compound & space group & system & method & volume [Å³ per atom] & experimental value \\
\hline
marcasite-type RuAs$_2$ & Pnnm & at 4 GPa & DFT-PBEsol & 16.2 & RuAs2 (Pnnm) at ambient pressure: volume 16.61 Å³/atom (diffraction) \\
tetragonal Al$_{16}$NiCo$_2$Y$_4$ & P4/mmm & - & DFT-PBE & 17.6 & - \\
hexagonal ZrHf$_5$N$_6$ & P-6m2 & -1% biaxial strain in the (0001) plane & PET-MAD-S 1.6 (machine-learned potential) & 11.4 & - \\
La2WMoN6 & Pmm2 & at 5 GPa & DFT-PBE & 13.0 & - \\
tetragonal MoRuK$_2$O$_6$ & P4/mmm & - & PET-OMat-S (machine-learned potential) & 12.2 & - \\
orthorhombic NiRu$_3$ & Pmmm & +2% biaxial strain in the (001) plane & DFT-PBE & 13.6 & - \\
trigonal Al$_3$InN$_3$As & P3m1 & +1% biaxial strain in the (0001) plane & PET-MAD-S 1.6 (machine-learned potential) & 14.3 & - \\
orthorhombic MoTi$_3$CN$_3$ & Amm2 & -2% biaxial strain in the (001) plane & MACE-MPA-0 (machine-learned potential) & 9.5 & - \\
hexagonal NbP & P-6m2 & at 2.5 GPa & DFT-PBE & 15.8 & - \\
C14 Laves phase TiFe2 & P63/mmc & - & EAM (force field) & 13.3 & volume 13.00 Å³/atom (diffraction) \\
orthorhombic FeScSi$_3$ & Cmmm & - & DFT-PBE & 15.5 & - \\
orthorhombic BiSbO$_4$ & Cmmm & - & SevenNet-l3i5 (machine-learned potential) & 14.6 & BiSbO4 (C2/c): volume 12.86 Å³/atom (293 K, diffraction) \\
B4 MgO & - & - & DFT-PBEsol & 11.8 & MgO (Fm-3m): volume 9.34 Å³/atom (296 K, diffraction) \\
hexagonal close-packed Ru & - & +1% biaxial strain in the (0001) plane & DFT-PBEsol & 13.5 & unstrained Ru (P63/mmc): volume 13.55 Å³/atom (diffraction) \\
cubic ZnTe & - & -0.5% biaxial strain in the (001) plane & WC & 27.9 & unstrained ZnTe (F-43m): volume 28.08 Å³/atom (diffraction) \\
monoclinic NiPd$_5$Co$_{10}$ & Pm & +2% uniaxial strain along [001] & EAM (force field) & 12.5 & - \\